Simulation summary

Experiment gives MoSe2 (3-layer polytype, R3m) an optical gap of 1.4 eV (nanostructure, 2 layers, 4 K, photoluminescence). A sheet of 3R-MoSe2 in R3m (1 layer) was studied in HSE06@PBE (remark: doubtful: the step to a band edge, which was taken from another method's bands, may not hold here), where its calculated E_gap equals 2.11 eV. Within PBE+D3(BJ), TiSnSSe₃ in Cm, no. 8 is found to have a calculated E_gap of 0.00 eV. A freestanding sheet of Mg₃Br₄Cl₂ was studied in rev-vdW-DF2, where its calculated E_gap equals 4.93 eV. As measured, bulk CrAs (Pnma) has a band gap of 0 eV (a metal, no gap). The (010) surface plane of CrAs (chromium monoarsenide) in Pnma, no. 62 (film 7.2 angstroms in thickness) was studied in DFT-LDA, where its calculated E_gap equals 0.00 eV. The (112̄0) surface plane of SnGe₄C in P3m1, no. 156 (film 7.7 angstroms in thickness) was studied in GGA-PBE, where its calculated E_gap equals 0.00 eV. Sr₂ZrTiO₆ (strontium zirconium titanium oxide) in Fm3̄m, no. 225 was studied in GW (G0W0@PBE), where its calculated E_gap equals 4.10 eV. The (010) surface plane of TiMoCo intermetallic in Ima2, no. 46 (film 8.8 angstroms in thickness) was studied in DFT-LDA, where its calculated E_gap equals 0.00 eV. Within rVV10, GaAsP₂Se₆ in R3, no. 146 is found to have a calculated E_gap of 0.51 eV. Ti₂HfCN₂ in Imm2, no. 44 was studied in GGA-PBE, where its calculated E_gap equals 0.00 eV. Experimentally, bulk SiC (4H, P63mc) has a band gap of 3.26 eV (below 5 K). Within HSE06@PBE, the (10-10) surface of 4H-SiC in P63mc (5.3 Å film, hydrogen-capped) is found to have a calculated E_gap of 4.21 eV. The (100) surface plane of BaPb intermetallic in Cmcm, no. 63 (film 7.9 angstroms in thickness) was studied in GGA-PBE, where its calculated E_gap equals 0.00 eV. Au3NbSe2S2 in Cmm2 was studied in LDA (VWN), where its calculated E_gap equals 0.23 eV. LiAgBe2P2 in P4mm was studied in optB88-vdW (remark: doubtful: the gap is so narrow that the bands may be crossed or inverted), where its calculated E_gap equals 0.09 eV. When MoSSe (P3m1) is measured, the band gap is 1.96 eV (film, 1 layer, 13 K, scanning tunnelling spectroscopy). MoSSe in P3̄m1, no. 164 was studied in LDA (VWN), where its calculated E_gap equals 0.49 eV. In experiments on bulk MgSe (zincblende, F-43m), the band gap is 4.0 eV. Within HSE06@PBE, the (110) surface of zinc-blende MgSe in F-43m (8.4 Å film) is found to have a calculated E_gap of 3.73 eV. Within HSE06@PBE, Li2HOI in Pnma is found to have a calculated E_gap of 5.41 eV. In experiments on WMoS4 (alloy, P63/mmc), the band gap is 2.2 eV (1 layer, 300 K, scanning tunnelling spectroscopy). Within PBE0@PBE, a freestanding sheet of WMoS₄ (tungsten molybdenum sulfide) in Pmma, no. 51 (thickness of 2 layers) is found to have a calculated E_gap of 2.53 eV. Measurements on AlGaO3 (alloy, R-3c) find a band gap of 6.45 eV (film, XPS energy-loss onset). β-AlGaO₃ in C2/m, no. 12 was studied in PBEsol+D3(BJ), where its calculated E_gap equals 3.02 eV. Within GGA-PBE, TaTiRu₂ intermetallic in Pmma, no. 51 is found to have a calculated E_gap of 0.00 eV. Within GGA-PBE, a slab cut parallel to the (001) plane of InGaBi₂ intermetallic (approx. thickness 15 Å, As instead of the outermost Bi) is found to have a calculated E_gap of 0.00 eV. Within HSE06@PBE, Ba5CdO6 in Pmmm is found to have a calculated E_gap of 2.81 eV. Si₂GeN₄ in P2₁/m, no. 11 was studied in HSE06@PBE, where its calculated E_gap equals 5.43 eV. The (010) surface plane of GeSnO₄ in Cmmm, no. 65 (film 10.0 angstroms in thickness) was studied in HSE06@PBE, where its calculated E_gap equals 2.22 eV. InGaAlAs3 in P3m1 was studied in HSE, where its calculated E_gap equals 0.83 eV. The (001) surface plane of C2/c iron(II) metasilicate clinopyroxene (film 9.9 angstroms in thickness) was studied in PBE0, where its calculated E_gap equals 2.08 eV. In the lab, SnS2 (P-3m1) shows a band gap of 2.27 eV (monolayer). A freestanding sheet of 1T-stannic sulfide (thickness of 4 layers) was studied in HSE06@PBE, where its calculated E_gap equals 2.19 eV. Within HSE06@PBE, the (112̄0) surface plane of MgZnTe₂ (magnesium zinc telluride) in P3m1, no. 156 (film 4.5 angstroms in thickness) is found to have a calculated E_gap of 3.52 eV. Within GGA-PBEsol, the (001) surface plane of CuZnS₄ (copper zinc sulfide) in P2₁/c, no. 14 (film 5.9 angstroms in thickness) is found to have a calculated E_gap of 0.00 eV. Within PBE+D3(BJ), Li₃PS₄ (lithium tetrathiophosphate) in I4̄2m, no. 121 is found to have a calculated E_gap of 2.80 eV. Measurements on GeS (Pnma) find a band gap of 1.6 eV (nanostructure, 60 layers, absorption edge). Within HSE06@PBE, a sheet of orthorhombic GeS in Pnma (2 layers) is found to have a calculated E_gap of 2.27 eV. As measured, bulk AlAs (cubic, F-43m) has a band gap of 2.16 eV (indirect). Within r²SCAN, the (110) surface plane of cubic aluminium arsenide (film 8.1 angstroms in thickness) is found to have a calculated E_gap of 1.54 eV. Within TPSS, Rb₂CdHgF₆ (rubidium cadmium mercury fluoride) in Fm3̄m, no. 225 is found to have a calculated E_gap of 1.95 eV.